{"compound": "BaAl2", "space_group": "Imma", "method": "r²SCAN", "mean atomic volume [Å^3/atom]": 27.2}
{"compound": "LiPt2", "space_group": "Fd-3m", "system": "(111) surface", "method": "GGA-PBE", "work function [eV]": 4.14}
{"compound": "Ba11Te3S6F4", "space_group": "R-3m", "method": "r2SCAN+rVV10", "formation energy from the elements [eV atom⁻¹]": -2.78}
{"compound": "TiN on nitride planes Al·Al·Al·Al·Al·Al·Al·Ga on GaN at −2.4% strain, In in channel plane 3", "method": "GGA-PBEsol", "remark": "planes in order from the GaN", "2DEG sheet density [10¹²/cm²]": 15.7, "mean barrier height ⟨Φ_B⟩ [eV]": 1.95, "minimum nitride-plane buckling [Å]": 0.60, "2D electron gas depth [Å]": 5.78, "subband energy separation [eV]": 1.17}
{"compound": "lead magnesium tungstate (Pb2MgWO6)", "space_group": "Pnma", "method": "r²SCAN", "calculated smallest direct gap [eV]": 2.75}
{"compound": "I6K5NaO18", "space_group": "P1", "method": "r²SCAN", "formation energy from the elements [eV atom⁻¹]": -1.01}
{"compound": "Cu2O, doped with 10^15 cm⁻³ Sr, grown at 860 °C with anion share 1 and 10^0 bar of hydrogen, annealed at 500 °C", "method": "Our DFT code (r2SCAN)", "remark": "hydrogen from H2 or its compound with the anion, whichever gives it the lower chemical potential", "log₁₀ of the free-hole density n_h in cm⁻³": 20.23, "log10 of the compensating charge density in e/cm³": 15.97}
{"compound": "LaCCl", "space_group": "C2/m", "method": "r2SCAN+rVV10", "density ρ [g/cm^3]": 4.47, "E_hull (compound itself excluded from the hull) [meV/atom]": 33, "cohesive energy (E_coh) [eV atom⁻¹]": 5.96, "DOS at the Fermi level [per eV per atom]": 0.35}
{"compound": "CaF4Nd4S5", "space_group": "P4/nmm", "method": "r²SCAN", "formation energy from the elements [eV atom⁻¹]": -3.22}
{"compound": "Zr2Ru3Ir", "space_group": "P63/mmc", "method": "r²SCAN", "remark": "the magnetic order is undecided", "magnetic moment per atom [μ_B/atom]": 0.06}
{"compound": "hexagonal Y2O2S", "space_group": "P-3m1", "system": "gap: G0W0", "method": "the Bethe-Salpeter equation (on r2SCAN's bands)", "BSE binding energy of the lowest singlet exciton [eV]": 0.322, "energy offset ΔE of the lowest optically bright exciton from the lowest singlet state [meV]": 0.000, "singlet–triplet energy gap ΔE_ST [meV]": 43.9}
{"compound": "Bi2MgS4", "space_group": "Cm", "method": "r2SCAN+rVV10", "calculated smallest direct gap [eV]": 1.56}
{"compound": "C6Ca2GaIr", "space_group": "R3m", "method": "r²SCAN", "mean atomic volume [Å^3/atom]": 13.8}
{"compound": "Pt/Ru/Ir(111) at −1% strain, 50 °C", "method": "VASP (RPBE)", "minimum exchange energy with the second layer [eV]": 0.58, "energy of CO adsorption [eV]": -0.941, "C–O stretching mode of atop-bound CO [cm-1]": 2076}
{"compound": "SiO2: α-quartz with 1 N, 2 Na and 2 H added, and 1 O removed, in charge state +1, structure 30810b", "method": "Our DFT code (PBEsol)", "energy difference ΔE with respect to the starting configuration [eV]": -2.26}
{"compound": "ilmenite-type zinc metagermanate", "method": "a hybrid's calculation of manganese's light (HSE06 ΔSCF on r2SCAN+U's structure, scaled to measurement)", "E_em(Mn²⁺) [eV]": 1.92}
{"compound": "SrHfS2", "space_group": "P63/mmc", "method": "HSE06", "calculated VBM–CBM gap [eV]": 0.07}
{"compound": "4H-SiC, doped with 10^17.5 cm⁻³ Al, grown at 1950 °C with anion share 1", "method": "Our DFT code (r2SCAN)", "log₁₀ of the free-hole density n_h in cm⁻³": 17.09, "log10 of the compensating charge density in e/cm³": 12.62, "log10 of the solubility limit in cm⁻³": 20.42, "supersaturation in energy terms [eV]": -1.97}
{"compound": "CuAlSiSe4", "space_group": "I-4", "system": "(001) surface", "method": "DD-RSH-CAM, with the vacuum from r2SCAN+rVV10", "DD-RSH-CAM ionization potential [eV]": 5.67, "depth of the DD-RSH-CAM conduction band minimum below the vacuum level [eV]": 3.00}
{"compound": "B3Li4N3Te2", "space_group": "P321", "method": "a calculation of effective masses (r2SCAN on HSE06+D3's structure, without spin-orbit coupling)", "lowest hole effective mass in any crystal direction [m0]": 0.69, "largest principal effective mass of holes [m0]": 33.29, "m*_DOS,h [m0]": 1.95, "separation ΔE between the top valence band and the next lower band at the hole band edge [eV]": 0.04, "smallest energy separation to the next band among states near the valence band maximum [eV]": 0.00}
{"compound": "I2Li12Te5", "space_group": "R-3m", "method": "r2SCAN+rVV10", "mean atomic volume [Å^3/atom]": 24.6}
{"compound": "gallium arsenate (GaAsO4)", "space_group": "P-421m", "method": "HSE06", "calculated VBM–CBM gap [eV]": 2.81}
{"compound": "K2CuRhCl6", "space_group": "R-3", "method": "rev-vdW-DF2", "density ρ [g/cm^3]": 3.41, "E_hull (compound itself excluded from the hull) [meV/atom]": 20}
{"compound": "CsLiO4Tl2", "space_group": "R3m", "method": "r²SCAN", "formation energy from the elements [eV atom⁻¹]": -1.12}